Simulation summary

1. ScCrF5 [Pnma]: r2SCAN+U (remark: the magnetic order is undecided) net spin moment 0.57 Bohr magnetons per atom
2. SnInV6(211) surface [Pm-3, #200]: PBEsol surface formation energy 2.02 J m⁻²
3. CuB2O4 (copper(II) metaborate) [I-42d, #122], double counting: following, bands: pbesol, kelvin: 600: PBEsol+DMFT at 600 K, paramagnetic DMFT long-time local moment along one axis in the paramagnetic state, maximum over sites 0.88 μ_B, largest equal-time local moment along one axis in DMFT 0.95 μ_B
4. IrSc2O5 [C2/c, #15]: PET-OMat, harmonic, on a structure that the potential relaxed and DFT didn't wavenumber of the lowest-lying q = 0 optical phonon computed with an ML potential (negative for an unstable mode) 112 1/cm, MLIP highest zone-center phonon frequency without the non-analytical correction 639 1/cm, lowest vibrational wavenumber among modes that double the unit cell (machine-learned force field, negative when imaginary) 54 1/cm, largest imaginary phonon frequency from a machine-learning potential (given as negative, 0 if none) 0 1/cm, highest phonon wavenumber calculated with a machine-learning force field 661 1/cm, mean phonon frequency ⟨ω⟩ (MLIP) 349 1/cm
5. ZrSeF2 [P-1]: r2SCAN+rVV10 density 5.04 g/cm³, energy above the convex hull of competing phases 40 meV atom⁻¹, cohesive energy per atom 5.72 eV per atom
6. FeSn2 (iron distannide) [I4/mcm, #140], double counting: fixed, bands: pbesol, kelvin: 600: PBEsol+DMFT at 600 K with a fixed double counting, paramagnetic calculated paramagnetic-phase band gap from dynamical mean-field theory 0.0 eV, DMFT quasiparticle mass enhancement m*/mb 3.90, DMFT Sommerfeld coefficient per mole of formula units 62.1 mJ/(mol K²), DMFT long-time local moment along one axis in the paramagnetic state, maximum over sites 1.44 μ_B, largest equal-time local moment along one axis in DMFT 2.14 μ_B
7. VSnF4 [P63/mmc, #194]: r2SCAN+U+rVV10 formation enthalpy -2.52 eV per atom
8. LaLiGe(10-12) surface [P63mc, #186]: r2SCAN surface formation energy 0.94 J m⁻²
9. GaCoB [I4/mmm, #139]: r2SCAN average volume per atom 10.4 Å³/atom
10. SnRuSi2As5 [Pca21, #29]: PET-MAD, harmonic, on a structure that the potential relaxed and DFT didn't wavenumber of the lowest-lying q = 0 optical phonon computed with an ML potential (negative for an unstable mode) 21 1/cm, MLIP highest zone-center phonon frequency without the non-analytical correction 431 1/cm, lowest vibrational wavenumber among modes that double the unit cell (machine-learned force field, negative when imaginary) 10 1/cm, largest imaginary phonon frequency from a machine-learning potential (given as negative, 0 if none) 0 1/cm, highest phonon wavenumber calculated with a machine-learning force field 431 1/cm, mean phonon frequency ⟨ω⟩ (MLIP) 204 1/cm
11. Co4Na5O9 [C2/m, #12]: r2SCAN+U density 4.76 g/cm³, energy above the convex hull of competing phases 28 meV atom⁻¹
12. rutile molybdenum(IV) oxide [P42/mnm, #136]: a test of r2SCAN+U's magnetic order (no splitting calculated) (remark: not an altermagnet) HSE06-calculated average altermagnetic (AM) splitting of opposite-spin bands 0.000 eV
13. Y2Ni2O5 [P2/m]: r2SCAN+U maximum local magnetic moment 1.71 μ_B, saturation magnetisation μ_0M_s 0.00 T, FM stabilisation energy against the most favourable competing order -42 meV per magnetic atom
14. SnZrGe2 [P21/c, #14]: r2SCAN density 7.02 g/cm³, energy above the convex hull of competing phases 75 meV atom⁻¹, cohesive energy per atom 4.57 eV per atom, Fermi-level density of states 0.28 per eV per atom
15. CuCoO5As [P-1, #2]: r2SCAN+U+rVV10 formation enthalpy -1.09 eV per atom
16. BiGa8As6N [F-43m, #216]: r2SCAN bulk modulus K 69 GPa
17. CdCr2S3 [Cc]: r2SCAN average volume per atom 22.1 Å³/atom
18. NiIrCu [P4/nmm]: r2SCAN maximum local magnetic moment 0.62 μ_B, saturation magnetisation μ_0M_s 0.00 T, absolute spin polarisation at the Fermi level 0.00 %, FM stabilisation energy against the most favourable competing order -10 meV per magnetic atom
19. pyrochlore Lu2Ge2O7 [Fd-3m]: HSE06 calculated energy band gap 5.20 eV
20. tetragonal pentamolybdenum trisilicide: r2SCAN shear modulus G 132 GPa, modulus of elasticity 337 GPa; vs experimental value: shear modulus = 126 GPa (single crystal, average of single-crystal elastic constants), Young's modulus = 323 GPa
21. PtCo2S3 [P-4m2, #115]: r2SCAN+rVV10 density 6.38 g/cm³, energy above the convex hull of competing phases 24 meV atom⁻¹, cohesive energy per atom 4.71 eV per atom
22. RhO(OH) (rhodium(III) oxide hydroxide) [R3m, #160]: r2SCAN+rVV10 calculated min. direct gap 1.87 eV
23. LaMgTiN3 [Pnma]: r2SCAN formation enthalpy -1.36 eV per atom
24. NiCuO3(110) surface [Cmmm, #65]: r2SCAN surface formation energy 0.92 J m⁻²